First-principles data

Ta₃Cr intermetallic, (110)-oriented film, roughly 9 Å in thickness, outermost Cr sites occupied by Mo; DFT-HSE06; calculated band gap: 0.00 eV
MgScNiCu intermetallic (space group F4̄3m), (110) surface plane, 4.4 Å thick film; HSEsol; calculated band gap: 0.00 eV
Cu₄ScInAl₂Se₈ (space group Amm2); DFT-HSE06; calculated band gap: 1.50 eV
PdNb₂TeSe₅ (space group Cm); DFT-r2SCAN; calculated band gap: 0.00 eV
MnCoGa intermetallic (space group I4mm), (110) surface plane, 6.3 Å thick film; DFT-HSE06; calculated band gap: 0.00 eV
TiSnPtS6 (space group R3), sheet, 3 layers; r2SCAN+D3(BJ) (remark: doubtful: the cells may differ in a second way, such as a distortion that only some of them made, so their differences needn't come from the stated change); calculated band gap: 1.03 eV
SbSe (space group Cm); r2SCAN+D3(BJ); calculated band gap: 0.00 eV
AuAg₄In intermetallic (space group P3m1); SOGGA; calculated band gap: 0.00 eV
KNaCd2Sb2 (space group P-3m1), (11-20) surface, 4.8 Å film; DFT-HSE06; calculated band gap: 1.36 eV
ferroelectric orthorhombic zirconia, (110) surface plane, 3.6 Å thick film; HSEsol; calculated band gap: 4.93 eV [measured: ZrO2 (phase not stated): band gap = 5.8 eV (gate oxide)]
Ag₂GeTe₃ (space group Cmc2₁), (010) surface plane, 3.8 Å thick film; DFT-r2SCAN; calculated band gap: 1.28 eV [measured: bulk Ag2GeTe3 (phase not stated): band gap = 0.25 eV (existence of the compound disputed)]
MnNiSn intermetallic (space group F4̄3m); DFT-HSE06; calculated band gap: 0.00 eV
Bi₅SbS₄Te₅ (space group Cm), nanosheet, 1-layer-thick film; HSE06+D3(BJ); calculated band gap: 1.58 eV
ordered Cd₀.₇₅Zn₀.₂₅Te (space group Pmc2₁); DFT-HSE06; calculated band gap: 1.63 eV
RhPd intermetallic (space group P3m1), (112̄0) surface plane, 5.4 Å thick film; r2SCAN+SOC; calculated band gap: 0.00 eV
ZnPS₃ (space group R3̄), nanosheet, 4 layers thick; HSE06+D3; calculated band gap: 3.32 eV [measured: bulk ZnPS3 (C2/m): band gap = 3.4 eV]